Computed values

When CuInS2 (I-42d) is measured, the volume is 21.04 Å³/atom (diffraction). Calculations on chalcopyrite CuInS2 in I-42d with PBEsol yield a volume of 20.8 Å³ per atom. Calculations on Sn4S5Se3 in Cm (ordered Cm structure with 50% unlike-atom pairs) with PBE+D3 (remark: doubtful: it includes the strain energy of another functional's geometry) yield a total energy with respect to the Cm configuration with 33% unlike-atom pairs of -5.307 meV per atom. With PBE, we obtain for Cu4HfS4 in I-42m a hole eff. mass (directional harmonic avg.) of 1.245 m₀. With PBE, we obtain for the Ti-Al compound TiAl in Pmm2 a volume of 16.5 Å³ per atom. Calculations on the strontium ruthenium arsenide SrRu2As2 in I4/mmm (uniaxial strain ε = -1% along [100]) with SevenNet-0 (machine-learned potential) yield a volume of 20.1 Å³ per atom. As measured, TaN (P-6m2) has a volume of 10.78 Å³/atom (diffraction). Calculations on θ-TaN in P-6m2 with MS2 yield a volume of 10.7 Å³ per atom. With MACE-MPA-0 (machine-learned potential), we obtain for the tantalum tungsten boride Ta6WB7 in C2/m a volume of 12.0 Å³ per atom. With PBEsol, we obtain for Si2GeC in P-4m2 an electronic density of states near the Fermi level (within about 0.2 eV) of 0.227 states/eV per atom and a ⟨vF⟩ of 5.446 10⁵ m/s. Calculations on Ba2FeGaF9 in P21 with PBE+U yield a ΔHf of -3.47 eV atom⁻¹. With PET-MAD-S 1.6+D3(BJ) (machine-learned potential), we obtain for a sheet of zirconium selenide ZrSe2 (in-plane uniaxial ε = +6%, ⊥ shortest lattice translation, other dimensions kept constant) a lowest optical-branch frequency at the BZ center (negative for an imaginary mode) of 97.68 cm^-1. Calculations on the Co-Cu-Al compound CoCuAl2 in P4/mmm with MACE-MPA-0 (machine-learned potential) yield a modulus of rigidity (Hill average) of 71.46 GPa, an E_Hill of 186.8 GPa, a C11 of 287.0 GPa, a C12 of 67.65 GPa, a C13 of 133.3 GPa and a C33 of 208.8 GPa. With PBE, we obtain for MgAgP in P-62m a volume of 17.8 Å³ per atom. Calculations on GaAlAsP in Cm (uniaxial strain ε = +1.5% along [100]) with PBEsol yield a hole eff. mass (directional harmonic avg.) of 0.227 m₀, a strain energy of 1.777 meV per atom and an applied uniaxial stress (σ > 0 for tension) of 1.771 GPa. With PBE, we obtain for a sheet of zirconium titanium tin sulfide ZrTiSn2S8 (in-plane εxx = εyy = +2%) an average nearest-neighbor distance of 2.527 Å, a z_max − z_min of the atomic positions of 2.911 Å, a distance from sulfur to the closest atom in its first coordination shell of 2.469 Å and a maximum first-shell bond length around sulfur of 2.658 Å. With EAM (force field), we obtain for the Zr-Ni compound ZrNi in P4/mmm (pressure: 7.5 GPa) a relative enthalpy ΔH vs. the P4/nmm polymorph of -145.8 meV per atom. Calculations on LuPb2TaO6 in R3 with PBEsol yield a compression modulus of 109 GPa. In experiments on CdTe (F-43m), the volume is 34.01 Å³/atom (diffraction). With LDA, we obtain for rock-salt CdTe in Fm-3m a volume of 26.3 Å³ per atom. Calculations on HgBa2Ca2Zn3O8 in P4/mmm with LDA yield a ΔHf of -2.30 eV atom⁻¹. In experiments on unstrained Li3N (P6/mmm), the band gap is 2.2 eV (300 K). Calculations on Li3N in P6/mmm (+0.5% biaxial strain in the (0001) plane) with GW (G0W0@PBEsol) yield a computed band gap of 1.84 eV. In the lab, Cd0.75Hg0.25Te (alloy, F-43m) shows an optical gap of 1.15 eV (film, electrodeposited as x = 0.72, annealed at 300 C with Hg loss, optical absorption). With HSE06@PBE, we obtain for the cadmium mercury telluride Cd3HgTe4 in P3m1 (biaxial ε∥ = +1%, (0001) plane) a computed lowest direct bandgap of 0.848 eV. As measured, SnS (orthorhombic, Pnma) has a band gap of 1.1 eV (approximate). With HSEsol, we obtain for the tin sulfide SnS in R3m (remark: doubtful: the gap is so narrow that the bands may be crossed or inverted) a computed band gap of 0.09 eV. With PBE, we obtain for Al3NPAs in P3m1 a ΔHf of -0.56 eV atom⁻¹. With GFN1-xTB (tight binding), we obtain for SnGeSi6 in Amm2 a volume of 23.3 Å³ per atom. With PBE+D3(BJ), we obtain for the bismuth vanadium selenide BiVSe4 in P-6m2 ((0001) plane strained biaxially by +1.5%, remaining dimensions unchanged) an average nearest-neighbor distance of 2.723 Å, a distance from selenium to the closest atom in its first coordination shell of 2.558 Å and a maximum first-shell bond length around selenium of 2.889 Å. With r²SCAN+rVV10, we obtain for the cadmium tin sulfide CdSn5S6 in Pm (biaxial ε∥ = -1.5%, (010) plane) a volume of 23.2 Å³ per atom. With PET-OMAD-S (machine-learned potential), we obtain for Sn2Si3Ge5 in Imm2 ((001) plane strained biaxially by +2%, remaining dimensions unchanged) a strain energy of 8.161 meV per atom and a mean in-plane stress (negative in compression) of 2.618 GPa. With r²SCAN, we obtain for the Nb-W-Mo compound NbW2Mo in P2/m (biaxial ε∥ = -1%, (001) plane) a volume of 16.1 Å³ per atom. Calculations on SbS2 in C2/c with PBEsol (remark: doubtful: the gap is so narrow that the bands may be inverted) yield an electron effective mass of 0.49 m₀. In the lab, BaCl2 (Pnma) shows a static permittivity of 11.4 (293 K, anhydrous). Calculations on cubic BaCl2 in Fm-3m with LDA yield a low-frequency dielectric constant of 6.9. Calculations on SiSn in P6_3/mmc with GFN1-xTB (tight binding) yield a C44 of 20.85 GPa. Calculations on HfVTiO6 in P3m1 (at 10 GPa) with PBEsol yield an electronic density of states near the Fermi level (within about 0.2 eV) of 0.279 states/eV per atom, a spin polarization P close to the Fermi level of 100 % and a largest local magnetic moment (spin contribution) of 0.903 μ_B. Calculations on the mercury lead phosphide Hg2PbP2 in P-4m2 with PET-MAD-S 1.6 (machine-learned potential) yield a volume of 23.6 Å³ per atom.